Computed values

1. Nb5Fe (P4/mmm, no. 123), +0.8% biaxial strain in the (001) plane: DFT (LDA) net magnetic moment μ 0.05 μ_B/atom
2. BeCd3Se2Te2 (Cmm2): DFT-PBEsol lowest zone-center optical phonon frequency (negative if imaginary) 35.53 1/cm
3. ZnLaScCd (I-4m2, no. 119), on the lattice of MgLaScCd: vdW-DF2 average DOS within approximately ±0.2 eV of the Fermi level 1.408 states/eV per atom, average vF 2.351 10⁵ m/s
4. TiNbAl4 (F-43m, no. 216): DFT-PBEsol polarization-averaged intraband plasma energy 3.574 eV, ρ × λ (directional average) 16.75 10⁻¹⁶ Ω m², Poisson's ratio νH in the Hill approximation 0.202, longitudinal wave velocity of the polycrystalline aggregate 7.750 km/s, polycrystalline shear wave velocity 4.738 km/s, Debye temperature ΘD from the average sound velocity 622.9 K
5. L12-ordered CoPt3, -3% biaxial strain in the (001) plane: PET-OMat-S (machine-learned potential) volume 14.2 Å^3/atom; vs experiment: unstrained CoPt3 (Pm-3m): volume 14.06 Å³/atom (diffraction)
6. Mg3Be2CdTe6 (Cm): DFT-r2SCAN hole effective mass mh* harmonically averaged over directions 0.456 m0, frequency of the highest optical mode at Γ in the computed cell 429.7 1/cm, E_mix (ref. Be5CdTe6 and Mg5CdTe6, both P31m) 40.58 meV atom⁻¹
7. Ce3CrN (Pm-3m, no. 221): DFT-PBEsol G_Hill 20.59 GPa, VRH-averaged elastic modulus E 56.55 GPa, elastic stiffness coefficient c11 145.7 GPa, elastic stiffness coefficient c12 38.42 GPa, elastic stiffness coefficient c44 9.44 GPa, largest single-site spin moment (m_max) 3.597 μB
8. LaAgMgIn4 (P4/mmm): DFT-HSE06 bulk elastic modulus 53 GPa
9. NaRhBr6 (R-3): DFT-PBEsol average DOS within approximately ±0.2 eV of the Fermi level 0.833 states/eV per atom, G_Hill 6.60 GPa, VRH-averaged elastic modulus E 17.97 GPa, elastic stiffness coefficient c11 32.02 GPa, elastic stiffness coefficient c12 15.47 GPa, elastic stiffness coefficient c13 14.28 GPa
10. rhombohedral trinickel carbide, +2% uniaxial strain along [11-20], other dimensions held: DFT (LDA) average DOS within approximately ±0.2 eV of the Fermi level 0.653 states/eV per atom
11. AIS (AgInS2) (P3m1, no. 156), on the lattice of AgInSe2: DFT-HSE06 (remark: doubtful: a control may not isolate what it is meant to, or may not be quite as described) average DOS within approximately ±0.2 eV of the Fermi level 0.104 states/eV per atom
12. RhPd (R-3m): DFT-HSE06 average DOS within approximately ±0.2 eV of the Fermi level 0.976 states/eV per atom, average vF 5.439 10⁵ m/s
13. ScZrV2P2 (I4mm, no. 107): DFT-r2SCAN volume 15.3 Å^3/atom
14. InSb3SeTe5 (R3m, no. 160): rev-vdW-DF2 (remark: doubtful: it includes the strain energy of another functional's geometry) formation energy from the elements -0.18 eV atom⁻¹
15. ZrWCoSi2 (I-4m2, no. 119): SevenNet-l3i5 (machine-learned potential) (remark: without LO-TO splitting) highest Γ-point phonon frequency 501 1/cm
16. SnPSe (Immm, no. 71): DFT-r2SCAN (remark: doubtful: the gap is so narrow that the bands may be inverted) hole effective mass mh* harmonically averaged over directions 0.629 m0
17. Ca2Bi2O7 (C2/m, no. 12): DFT-r2SCAN (remark: doubtful: two programs disagree under PBEsol) lattice constant a 7.093 angstrom
18. ZnSb2Te (R3m, no. 160): vdW-DF2 formation energy from the elements -0.19 eV atom⁻¹
19. Ba2HfSe4 (I4/mmm, no. 139), +1.5% biaxial strain in the (001) plane, other dimensions held: DFT-HSE06 computed E_gap 1.18 eV
20. KSrP (F-43m): vdW-DF2 conduction-band effective mass 0.22 m0
21. Ta5Fe (P4/mmm), +2.4% biaxial strain in the (100) plane: DFT-HSE06 (remark: without LO-TO splitting) highest Γ-point phonon frequency 208 1/cm
22. Ti6N (P-31m, no. 162), +1% biaxial strain in the (0001) plane: MS-PBEl volume 15.8 Å^3/atom
23. TiFeO3 (Amm2, no. 38): DFT-r2SCAN formation energy from the elements -2.46 eV atom⁻¹; vs experiment: TiFeO3 (ilmenite, R-3): formation enthalpy -288.5 kcal/mol
24. LaScGa2 (Fm-3m, no. 225): PET-OMAD-S (machine-learned potential) G_Hill 24.82 GPa, VRH-averaged elastic modulus E 66.36 GPa, elastic stiffness coefficient c11 81.56 GPa, elastic stiffness coefficient c12 60.83 GPa, elastic stiffness coefficient c44 43.94 GPa, Poisson's ratio νH in the Hill approximation 0.337
25. LaIrPt (P-6m2, no. 187): PET-OMat-S (machine-learned potential) formation energy from the elements -0.80 eV atom⁻¹
26. HgZn3S2Se2 (Pm), +2% uniaxial strain along [100]: DD-PBE0+SOC computed E_gap 1.65 eV
27. WSTe (R3m), +2% biaxial strain in the (0001) plane: r2SCAN+rVV10 energy relative to the unstrained structure 11.29 meV atom⁻¹, ⟨σ∥⟩ (tension positive) 4.088 GPa
28. RhPtNiAl3 (P3m1, no. 156): DFT-r2SCAN lattice constant a 4.203 angstrom, lattice constant c 5.183 angstrom, crystallographic density Dx 9.166 g/cm3, mean nearest-neighbour distance 2.529 angstrom, minimum first-shell coordination distance d_min of Rh 2.515 angstrom, largest Rh–ligand distance in the first coordination shell 2.987 angstrom
29. TaWMoP3 (R3): HISS+SOC average DOS within approximately ±0.2 eV of the Fermi level 0.377 states/eV per atom
30. Li2LaYSe4 (P2/m): r2SCAN+D3(BJ) (remark: doubtful: it includes the strain energy of another functional's geometry) formation energy from the elements -1.98 eV atom⁻¹
31. Cd3PClI2 (Pm, no. 6): DFT-r2SCAN lowest zone-center optical phonon frequency (negative if imaginary) 23.26 1/cm
32. RuSn2 (I4/mcm, no. 140), -1% biaxial strain in the (110) plane: PBEsol+DMFT maximum long-time d-shell magnetic moment in the paramagnetic phase 0.125 μB, largest instantaneous d-shell magnetic moment 1.453 μB, quasiparticle mass renormalization 1.138